Computed values

We ran r2SCAN on Co2PtNi2 (C2/m, monoclinic) (remark: without LO-TO splitting) and found that its highest zone-center phonon is 249 cm⁻¹. We ran PET-MAD-S 1.6+D3(BJ) (machine-learned potential) on monoclinic AlNbO4 (C2/m) (-1% biaxial strain in the (001) plane) and found that its volume is 11.5 Å³ per atom. When TiSe (P63/mmc) (+1% uniaxial strain along [0001]) is calculated with PBEsol (remark: without LO-TO splitting), the highest zone-center phonon is 268 cm⁻¹. We ran OFR2 on Pd5Sn (C2/m, monoclinic) and found that its density of states within about 0.2 eV of the Fermi level is 0.709 states/eV per atom. When HfSn3S3Se5 (P3m1, trigonal) (+1.5% [11-20] uniaxial strain, lateral dimensions fixed) is calculated with r2SCAN+D3(BJ), the lowest optical phonon at the zone centre (negative if imaginary) is 13.99 cm⁻¹. When Pb2GeSn (P3m1) (-2.4% biaxial strain in the (0001) plane) is calculated with HSE03, the volume is 34.0 Å³ per atom. We ran LDA on RbTlI2 (R3m, rhombohedral) and found that its electron effective mass is 0.32 electron masses. We ran AM05 on HfPd5 (Cmmm, orthorhombic) and found that its volume is 15.1 Å³ per atom. When ordered Cd0.75Zn0.25S (P-4m2, tetragonal) is calculated with r2SCAN, the calculated band gap is 1.70 eV. We ran vdW-DF-cx on Au2Ni3AgIn2 (C222, orthorhombic) and found that its formation energy is 0.05 eV per atom. When SrLa (P-6m2, hexagonal) is calculated with PET-OMat-S (machine-learned potential) (remark: without LO-TO splitting), the highest zone-center phonon is 98 cm⁻¹. We ran PBEsol on chalcopyrite-type zinc silicon phosphide (remark: without LO-TO splitting) and found that its highest zone-center phonon is 483 cm⁻¹. As measured, it has a highest zone-centre phonon of 494 cm⁻¹ (optical phonon spectroscopy).